DFT results

In experiments on HfTiO4 (orthorhombic, Pbcn), the optical gap is 3.42 eV (film, annealed, indirect allowed transition, XPS Hf:Ti 0.38:0.62, optical absorption).
Task: estimate the HSE03 result for the (010) surface of HfTiO4 (P21/m) (7.7 Å film).
Answer: calculated band gap 5.23 eV

Q: What does DFT-PBE give for gallium aluminum indium oxide (Ga2AlInO6) (Cm)?
A: The calculated band gap is 2.39 eV.

Task: estimate the DFT-r2SCAN result for indium gallium aluminum phosphide (In2Ga2AlP5) (Cm).
Answer: calculated band gap 1.84 eV

Q: What does DFT-HSE06 give for the (11-20) facet of Zn3S2Se (P3m1) (slab thickness = 7.7 Å)?
A: The calculated band gap is 3.46 eV.

Experiment gives bulk HfO2 (monoclinic, P21/c) a band gap of 5.8 eV.
Task: estimate the DFT-PBEsol result for the (010) facet of monoclinic hafnia (slab thickness = 10.3 Å).
Answer: calculated band gap 1.88 eV

Experiment gives MoO3 (orthorhombic layered, Pnma) a band gap of 3.0 eV.
Task: estimate the HSE06@PBE result for MoO3-II (P21/m).
Answer: calculated band gap 3.35 eV

In the lab, bulk BiSbSe2Te (alloy, R-3m) shows a band gap of 0.16 eV (300 K, onset of infrared transmittance).
Q: What does PBE+D3(BJ) give for a sheet of BiSbSe2Te (C2/m) (1 layer)?
A: The calculated band gap is 0.92 eV.

Task: estimate the DFT-PBEsol result for the (001) facet of calcium indium arsenide (Ca3In2As4) (Pnnm) (slab thickness = 4.3 Å).
Answer: calculated band gap 0.95 eV

As measured, bulk ZnO (zinc blende, F-43m) has a band gap of 3.27 eV.
Q: What does PBEsol+D3(BJ) give for the (110) surface of ZnO (F-43m) (9.8 Å film)?
A: The calculated band gap is 1.09 eV.

When bulk HgTe (F-43m) is measured, the band gap is 0.0 eV (300 K).
Q: What does DFT-HSE06 give for the (11-20) facet of wurtzite mercury telluride (slab thickness = 4.6 Å)?
A: The calculated band gap is 2.32 eV.

Q: What does DFT-HSE06 give for CdSiCS (P3m1)?
A: The calculated band gap is 1.51 eV.

Q: What does vdW-DF-cx give for a sheet of HfSeTe (P3m1) (2 layers)?
A: The calculated band gap is 0.00 eV.